Calculated properties

When potassium hexachloropalladate(IV) (Fm-3m) is calculated with DFT-PBE (remark: without LO-TO splitting), the top optical phonon is 328 cm-1.
When NbO6RuSr2 (P4/mmm) (ε_biax = +2% in the (001) plane) is calculated with DFT-PBE, the strain normal to the (001) plane is -0.856 %.
When α-cristobalite GeO2 (P41212) is calculated with DFT-PBEsol (remark: doubtful), the mean distance to the nearest neighbour is 1.753 Å and the shortest distance from Ge to another atom is 1.753 Å.
When EuIn2SiGe (I4mm) is calculated with DFT-PBE, the net moment is 1.4 μB/atom.
When Al3As5In3P (P3m1) (ε_biax = -3% in the (0001) plane) is calculated with DFT (LDA), the lattice constant a is 3.980 Å, the lattice constant c is 20.50 Å, the density is 4.907 g/cm³, the mean distance to the nearest neighbour is 2.450 Å, the shortest distance from In to its first shell of neighbours is 2.530 Å and the longest distance from In to its first shell of neighbours is 2.600 Å.
When Ti2InC (P63/mmc) is calculated with DFT-PBEsol, the volume is 15 Å³/atom.
We ran PET-MAD-S 1.6 (machine-learned potential) on Mo2N3W (P-3m1) (remark: without LO-TO splitting) and found that its top optical phonon is 603 cm-1.
When TlPb2 (P6/mmm) is calculated with revPBE, the density of states within about 0.2 eV of the Fermi level is 0.560 states/eV per atom.
We ran DFT-PBEsol on aluminum nitride and found that its elastic Debye temperature is 914.5 K. When it is measured, the Debye temperature is 1150 K (wurtzite).
When RuFeTe4 (P2/m) (-1% uniaxial strain along [010]) is calculated with DFT (LDA), the energy relative to the unstrained cell is 1.159 meV/atom and the uniaxial stress, positive in tension is -1.749 GPa.
When Ag3Sn (I4/mmm) is calculated with DFT-PBEsol, the volume is 18 Å³/atom. Measurements on Ag3Sn (Pmmn) find a volume of 18.49 Å³/atom (diffraction).
We ran MACE-MPA-0 (machine-learned potential) on B3InO6 (C2) (remark: without LO-TO splitting) and found that its top optical phonon is 1423 cm-1.
When O6SeW (P21) is calculated with PET-OMat-S (machine-learned potential) (remark: without LO-TO splitting), the top optical phonon is 937 cm-1.
We ran MEAM (force field) on AlNi4Ti (F-43m) (ε_biax = -1.6% in the (001) plane) and found that its volume is 12 Å³/atom.
When Co3Fe2Ni3 (P4mm) (ε_biax = +1.5% in the (001) plane) is calculated with DFT-PBEsol, the net moment is 1.5 μB/atom.
When Sr2ZrTiO6 (P4mm) is calculated with DFT-r2SCAN, the energy relative to the Amm2 structure is 6.59 meV/atom.